Calculated properties

Formula, Space group, Case, Method, Remark, Highest optical phonon frequency at Γ [1/cm], experiment
Ta3MgB8, P6/mmm, -, GGA-PBEsol, without LO-TO splitting, 833, -
ordered In0.25Al0.75As0.5Sb0.5, R3m, lattice parameters set to InAl3P2Sb2 values, HSE, without LO-TO splitting, 386, -
strontium carbonate, Ama2, -, SevenNet-l3i5 (machine-learned potential), without LO-TO splitting, 1492, "SrCO3 (Pnma): highest zone-centre phonon 1546 cm⁻¹ (298 K, Raman spectroscopy)"
tin diselenide, I4/mcm, -, GGA-PBEsol, without LO-TO splitting, 247, -
CaCdSe2, R-3m, -, SevenNet-l3i5 (machine-learned potential), without LO-TO splitting, 191, -
FeRh3Al2, P4/mmm, -, HSE, without LO-TO splitting, 376, -
FeCo2Si, Fm-3m, -3.6% [001] uniaxial strain, r²SCAN, without LO-TO splitting, 349, -
In3Hg2Li3Te8, P-4, -, SevenNet-l3i5 (machine-learned potential), without LO-TO splitting, 319, -
Ga3Ba2Si, P6/mmm, under biaxial strain of -2% in the (11-20) plane, PET-OMat-S (machine-learned potential), without LO-TO splitting, 303, -
ordered CdSe0.6Te0.4, Imm2, under biaxial strain of -1.6% in the (010) plane, bond-order (force field), without LO-TO splitting, 228, -
AgY2Cd, P4/mmm, under biaxial strain of -2.4% in the (001) plane, MACE-MPA-0 (machine-learned potential), without LO-TO splitting, 122, -
2-manganese tetraphosphide, P-1, under biaxial strain of +1% in the (010) plane, HSE, without LO-TO splitting, 538, -
indium nitride, F-43m, at 7.5 GPa, GFN1-xTB (tight binding), without LO-TO splitting, 467, "InN (F-43m): highest zone-centre phonon 457 cm⁻¹ (film, Raman scattering)"
Tl2Pb2S3, C2/m, +1% biaxial strain in the (001) plane, r2SCAN+rVV10, without LO-TO splitting, 249, -
BeCdO2, I-42d, at 1.5 GPa, GGA-PBEsol, without LO-TO splitting, 707, -
Hf3Ge3N8, R-3m, -, r2SCAN+D3(BJ)-ATM, without LO-TO splitting, 869, -